Cu2V3S6Te in No. 189 was studied in PET-MAD-S 1.6 (machine-learned potential) (remark: without LO-TO splitting), where its highest optical phonon frequency at Γ equals 474 cm^-1.

NaHS in No. 11 ([001]–[010] shear strain: +1.8%) was studied in PET-MAD-S 1.6+D3(BJ) (machine-learned potential) (remark: without LO-TO splitting), where its highest optical phonon frequency at Γ equals 2620 cm^-1.

CdSnO2 in No. 99 was studied in rVV10 (remark: without LO-TO splitting), where its highest optical phonon frequency at Γ equals 457 cm^-1.

CuSe in No. 131 was studied in r2SCAN meta-GGA (remark: without LO-TO splitting), where its highest optical phonon frequency at Γ equals 245 cm^-1. Experiment gives CuSe (hexagonal CuSe, P63/mmc) a highest zone-centre phonon of 262 cm⁻¹ (powder, micro-Raman spectroscopy).

NiSi2 in Fm-3m was studied in GFN1-xTB (tight binding) (remark: without LO-TO splitting), where its highest optical phonon frequency at Γ equals 188 cm^-1.

CdMnS2 in No. 160 was studied in PET-OMat-S (machine-learned potential) (remark: not the ground state; without LO-TO splitting), where its highest optical phonon frequency at Γ equals 295 cm^-1.

tetragonal PbTiO3 in No. 99 ([001] axis strained uniaxially by -0.8%) was studied in DFT (PBE) (remark: without LO-TO splitting), where its highest optical phonon frequency at Γ equals 747 cm^-1. In the lab, unstrained PbTiO3 (tetragonal perovskite, P4mm) shows a highest zone-centre phonon of 626.8 cm⁻¹ (ceramic, 300 K, unpolarised Raman).

Within DFT (PBEsol), Ba2PCl in No. 166 ([11-20] axis strained uniaxially by +0.8%) (remark: without LO-TO splitting) is found to have a highest optical phonon frequency at Γ of 220 cm^-1.

Within DFT-LDA, InGaPAs in No. 115 (+1.5% biaxial (001) strain at constant perpendicular cell length) (remark: without LO-TO splitting) is found to have a highest optical phonon frequency at Γ of 336 cm^-1.

Within DFT (PBE), Si2GeO6 in C2 (+1.6% biaxial strain in the (010) plane, other dimensions held) (remark: without LO-TO splitting) is found to have a highest optical phonon frequency at Γ of 1090 cm^-1.

YTe in No. 187 was studied in MACE-MPA-0 (machine-learned potential) (remark: without LO-TO splitting), where its highest optical phonon frequency at Γ equals 145 cm^-1.

Within DFT (PBEsol), IrCo3GeSi3 in No. 146 (3 GPa) (remark: without LO-TO splitting) is found to have a highest optical phonon frequency at Γ of 418 cm^-1.